Compound; Space group; System; Functional; Remark; Result; measured
cubic BaF2; Fm-3m; (110) surface, 8.7 Å film; DFT (r2SCAN); -; calculated energy band gap 6.4 eV; bulk BaF2 (Fm-3m): band gap = 10.5 eV
cubic InScMgCa; F-43m; point defect Li(Mg), 1 in 8; hybrid DFT (HSE06); -; substitutional energy 0.0 eV; -
monoclinic Bi2Sn2Au3; C2/m; (110) facet, 4.0 Å film; BEEF-vdW; -; work function φ 4.3 eV; -
monoclinic CoRhMg2Sb2; C2/c; -; DFT (r2SCAN); -; "N(E) within ~0.4 eV of EF 0.454 states/eV per atom; spin polarisation near the Fermi level 2.61 %; largest on-site spin moment 1.259 μ_B"; -
tetragonal NiMo4Ta5; P4/mmm; (110) facet, 6.8 Å film; EAM (force field); -; γ_surf 2.2 J m⁻²; -
ScSbSe; P4/nmm; -; r2SCAN+rVV10; -; volume 24 Å^3/atom; -
monoclinic TaHfS2Se2; Cm; -; r2SCAN+rVV10; doubtful: it includes the strain energy of another functional's geometry; E_f -1.4 eV atom⁻¹; -
Bi2SSeI2; -; 2D form; DFT-PBEsol; doubtful; VBM depth below vacuum 6.0 eV; -